First-principles data

BaMnSi2O6 (space group No. 43) was studied in r²SCAN+U, where its E_f equals -2.9 eV per atom.
Cs3NaPb4 (space group Pmmn) was studied in r2SCAN, where its calculated minimum direct band gap equals 1.01 eV.
PtInI7 (space group P-1) (no spin) was studied in r²SCAN+rVV10, where its volumetric mass density equals 5.63 g/cm3 and its E_coh equals 2.42 eV per atom.
Cs2HgSn (space group No. 63) was studied in HSE06 with spin-orbit coupling, where its offset of the lowest direct bandgap above the fundamental bandgap (HSE06 hybrid functional with spin–orbit interaction) equals 0.00 eV and its decrease in the HSE06 bandgap on including SOC equals 0.02 eV.
TlMn3AlO8 (space group No. 8) was studied in r²SCAN+rVV10, where its B0 equals 176 GPa.
Cs2TiI2Br4 (space group No. 139) was studied in HSEsol, where its E_f equals -1.6 eV per atom.
Bi2VO5 (space group No. 36) was studied in r2SCAN (remark: the magnetic order is undecided), where its net magnetization equals 0.1 μ_B/atom.
Within r²SCAN+rVV10, Fe2HfBr10 (space group No. 13) is found to have a volume per atom of 29 Å3/atom.
Rb2O (rubidium oxide) (space group No. 14) was studied in HSE06, where its calculated E_gap equals 2.5 eV.
Pt3BrCl5 (space group No. 1) was studied in HSE06, where its calculated minimum direct band gap equals 2.56 eV.
NaCoSeCl (space group No. 129) was studied in r²SCAN+rVV10, where its maximum atomic magnetic moment μ_max equals 1.76 μB, its saturation magnetic polarisation Js equals 0.00 T, its absolute spin polarisation at the Fermi level equals 0.0 % and its ferromagnetic stabilization energy relative to the lowest competing magnetic order equals -59 meV per magnetic atom.
Measurements on SrAg2Si2 (I4/mmm) find a volume of 20.11 Å³/atom (diffraction). Within r2SCAN, SrAg2Si2 (space group No. 139) is found to have a volume per atom of 20 Å3/atom.
Within r2SCAN, Cs2HgSiF6 (space group No. 225) is found to have a volumetric mass density of 4.95 g/cm3, a decomposition energy (negative if stable) of 72 meV atom⁻¹ and an E_coh of 4.19 eV per atom.
MnCrO3 (space group R3) was studied in r²SCAN+U, where its maximum atomic magnetic moment μ_max equals 4.06 μB, its saturation magnetic polarisation Js equals 0.47 T and its ferromagnetic stabilization energy relative to the lowest competing magnetic order equals -31 meV per magnetic atom.
PdO2 (palladium dioxide) (space group No. 164) was studied in r²SCAN+rVV10, where its volume per atom equals 11 Å3/atom.
CaPt3As2 (space group No. 74) was studied in r2SCAN, where its E_f equals -0.5 eV per atom.
MnFeBe4 (space group No. 216) was studied in r2SCAN, where its net magnetization equals 0.7 μ_B/atom.
Measurements on V3Rh (Pm-3n) find a volume of 13.54 Å³/atom (diffraction). Within r2SCAN, A15 V3Rh is found to have a volume per atom of 13 Å3/atom.
KSrIr4Si4 (space group No. 123) was studied in r2SCAN, where its B0 equals 61 GPa.
LuCuS2 (space group No. 156) was studied in HSE06, where its calculated minimum direct band gap equals 3.13 eV.
Within HSE06, CsCu3CdF12 (space group No. 166) is found to have a volumetric mass density of 3.91 g/cm3.
IrIn3 (space group No. 136) was studied in r2SCAN, where its net magnetization equals 0.0 μ_B/atom.
Within PBE, Cr2OS2 (space group No. 123) is found to have a calculated minimum direct band gap of 0.34 eV.
In the lab, AgTcO4 (I41/a) shows a volume of 13.84 Å³/atom (100 K, diffraction). Within r2SCAN, scheelite-type silver pertechnetate (space group No. 88) is found to have a volume per atom of 14 Å3/atom.